rock-salt GaN (space group Fm-3m) / PBEsol / volume: 9.4 Å³ per atom [measured: GaN (P63mc): volume 11.52 Å³/atom (diffraction)]
trigonal S2 Se1 Zn3 (space group P3m1, No. 156), -3% biaxial strain in the (0001) plane / PBEsol / volume: 19.4 Å³ per atom
tetragonal C1 Hf4 P4 (space group I4/mmm, No. 139) / PBE / volume: 23.7 Å³ per atom
B6N5P (space group R3), -3.6% biaxial strain in the (0001) plane / PET-OMat-S (machine-learned potential) / volume: 6.4 Å³ per atom
rhombohedral BTO / rigid-ion Morse (force field) (remark: doubtful) / volume: 12.8 Å³ per atom [measured: volume 12.83 Å³/atom (diffraction)]
tetragonal Ge2 Ni2 Sr1 (space group I4/mmm, No. 139), +2% uniaxial strain along [001] / LDA / volume: 17.0 Å³ per atom
hexagonal Ba2 Mn2 O1 Sb2 (space group P6<sub>3</sub>/mmc, No. 194), -0.5% uniaxial strain along [0001] / PET-OMat-S (machine-learned potential) / volume: 29.0 Å³ per atom [measured: unstrained Ba2 Mn2 O1 Sb2 (P63/mmc): volume 27.50 Å³/atom (diffraction)]
PbZnSe2 (space group R-3m) / PBE / volume: 24.3 Å³ per atom
trigonal Mg2 P2 Sr1 (space group P-3m1, No. 164) / r²SCAN / volume: 23.2 Å³ per atom
orthorhombic zinc germanium nitride / PET-OMat-S+D3(BJ) (machine-learned potential) / volume: 11.5 Å³ per atom [measured: volume 11.40 Å³/atom (diffraction)]
MnS (space group I-4m2) / PBEsol / volume: 19.3 Å³ per atom [measured: MnS (F-43m): volume 21.95 Å³/atom (diffraction)]
trigonal Al1 B1 Ga1 Sb3 (space group P3m1, No. 156) / PET-MAD-S 1.6 (machine-learned potential) / volume: 25.4 Å³ per atom
monoclinic Ag3 Au1 Sn4 (space group P2/m, No. 10) / vdW-DF2 / volume: 28.0 Å³ per atom
Sn2Ge3Si7 (space group Cm) / PBEsol / volume: 22.6 Å³ per atom
monoclinic ordered SnS<sub>1.25</sub>Se<sub>0.75</sub> (space group Cm, No. 8), at 1 GPa / MACE-MPA-0+D3(BJ) (machine-learned potential) / volume: 22.8 Å³ per atom
tiemannite (mercuric selenide), at 2 GPa / r²SCAN / volume: 28.6 Å³ per atom [measured: HgSe (F-43m) at ambient pressure: volume 28.07 Å³/atom (diffraction)]
monoclinic ordered Ge<sub>0.25</sub>Si<sub>0.75</sub> (space group C2/m, No. 12), at 4 GPa / r²SCAN / volume: 19.9 Å³ per atom
W (tungsten), -0.75% biaxial strain in the (110) plane / PBE / volume: 16.0 Å³ per atom [measured: unstrained W (Im-3m): volume 15.85 Å³/atom (diffraction)]
In2GaSb3 (space group P3m1) / SevenNet-l3i5 (machine-learned potential) / volume: 34.5 Å³ per atom
Sn11Si (space group Cm) / PET-OMat-S (machine-learned potential) / volume: 35.3 Å³ per atom
tetragonal Nb1 O6 Sr2 Ti1 (space group P4/mmm, No. 123), -1.6% uniaxial strain along [100] / MACE-MPA-0 (machine-learned potential) / volume: 12.9 Å³ per atom
cubic O3 Sn1 Zr1 (space group Pm-3m, No. 221) / RPBE / volume: 14.8 Å³ per atom
Pt2CoNi (space group P2/m) / SevenNet-l3i5 (machine-learned potential) / volume: 13.6 Å³ per atom
tetragonal Pb1 Si1 Sn2 (space group P-4m2, No. 115) / r²SCAN / volume: 32.4 Å³ per atom
monoclinic C1 Ge3 Ti4 (space group Pm, No. 6) / PBE / volume: 17.1 Å³ per atom
wurtzite GaAs (space group P63mc) / GFN1-xTB (tight binding) / volume: 24.1 Å³ per atom [measured: GaAs (F-43m): volume 22.59 Å³/atom (diffraction)]
cubic ordered InAs<sub>0.25</sub>P<sub>0.75</sub> (space group P-43m, No. 215) / PBE / volume: 27.2 Å³ per atom
A15 Ti3Hg (space group Pm-3n) / LAK / volume: 18.0 Å³ per atom [measured: volume 17.44 Å³/atom (diffraction)]
monoclinic Co1 Ir1 (space group Pm, No. 6), -2% biaxial strain in the (010) plane / PET-OMat-S (machine-learned potential) / volume: 12.5 Å³ per atom
rhombohedral O6 Te1 W1 (space group R-3, No. 148), +2% biaxial strain in the (0001) plane / PBE / volume: 13.2 Å³ per atom
orthorhombic Ga9 Gd2 Ir3 (space group Cmcm, No. 63) / PBE+U / volume: 17.1 Å³ per atom
Tl2SnPbI6 (space group P4/mmm) / PBEsol / volume: 45.9 Å³ per atom